First-principles data

In the lab, bulk Ga0.6In0.4Sb (alloy, F-43m) shows a band gap of 0.4 eV (polycrystal, 300 K, electrical and optical).
Task: estimate the HSE06 result for a (1 0 0) slab of tetragonal In2Ga3Sb5 (I-4m2) (slab thickness = 4.4 Å).
Answer: computed band-gap energy 1.29 eV

Task: estimate the HISS result for a (0 1 0) slab of orthorhombic WSi2C3 (Imm2) (slab thickness = 4.8 Å).
Answer: computed band-gap energy 0.00 eV

Task: estimate the HSE06 result for a (010) film of Hf2ZrIn3 (about 13 Å thick ({110} on the underlying tetragonal axes), with Sn for the outermost In).
Answer: computed band-gap energy 0.00 eV

Task: estimate the HSE06 result for the (100) surface of AuAg2In (I-4m2) (8.3 Å film).
Answer: computed band-gap energy 0.00 eV

Q: What does r2SCAN give for La4Se7S (P1)?
A: The computed band-gap energy is 0.43 eV.

Q: What does PBEsol give for a (0 1 0) slab of orthorhombic Rb2CuVS4 (Fddd) (slab thickness = 9.9 Å)?
A: The computed band-gap energy is 0.42 eV.

In the lab, bulk NbS2 (phase not stated) shows a band gap of 0 eV (a metal, no gap).
Q: What does rev-vdW-DF2 give for a sheet of NbS2 (R-3m) (4 layers)?
A: The computed band-gap energy is 0.00 eV.

In experiments on CuP2 (P21/c), the band gap is 1.51 eV (optical absorption edge at room temperature).
Q: What does HSE06+D3(BJ) give for monoclinic copper diphosphide (P21/c)?
A: The computed band-gap energy is 1.56 eV.